First-principles data

Compound & Space group & Method & Result & lab value \\
\hline
ZnNiVO(PO4)2 & Pnma & r2SCAN+U shifted to the HSE06 gap & long-wavelength refractive index 1.82; ε$_{∞}$ 3.32; refractive index n (λ = 589 nm) 1.86; zero-frequency electronic birefringence Δn(0) 0.066; double refraction for 589 nm light 0.079; Abbe number 33 & - \\
SrCoPuO$_{5}$ & C2/c, monoclinic & DFT-HSE06 & calculated smallest valence-to-conduction band separation at the same k-point 2.11 eV & - \\
Ba$_{2}$Si$_{2}$Te$_{5}$ & Pna2$_{1}$, orthorhombic & r2SCAN+rVV10 & E_above_hull 0.0 meV atom⁻¹; cohesive energy 4.00 eV per atom; mass per unit volume 5.31 g/cm^3; formation enthalpy with spin-orbit coupling -1.040 eV per atom & - \\
BaH2Br4 & Fdd2 & r2SCAN+rVV10 & electron effective mass m$_{n}$* (density of states) 1.8 mₑ; effective density of states in the conduction band at 300 K 6.1e+19 cm^-3; CB1–CB2 separation 0.19 eV; effective mass of a hole (m*$_{h}$) 2.0 mₑ; m$_{dh}$* 2.8 mₑ; N$_{v}$ at 300 K 1.2e+20 cm^-3 & - \\
Mn5Rh & Cmmm & DFT-r2SCAN & mean ε2 over 800–2500 nm (interband only, no Drude term) 27 & - \\
LaCrTaO$_{6}$ & P$\bar{3}$1c, trigonal & r2SCAN+U & minimum Cr–O interatomic distance 1.92 angstrom; minimum Ta–O interatomic distance 1.98 angstrom; minimum La–O interatomic distance 2.45 angstrom & - \\
Mg2Co3P & R-3m & DFT-r2SCAN & EFG tensor eigenvalue V$_{zz}$ for Mg -1.37 ×10²¹ V/m²; asymmetry parameter of the electric field gradient at Mg 0.00; Mg quadrupolar coupling magnitude 6.58 MHz; highest Mg NQR frequency 1.97 MHz; EFG tensor eigenvalue V$_{zz}$ for Co -3.42 ×10²¹ V/m²; asymmetry parameter of the electric field gradient at Co 0.24 & - \\
tungstic oxide & Pm, monoclinic & DFT-r2SCAN & volume per atom 15.8 Å3/atom & WO3 (P21/c): volume = 13.22 Å³/atom (diffraction) \\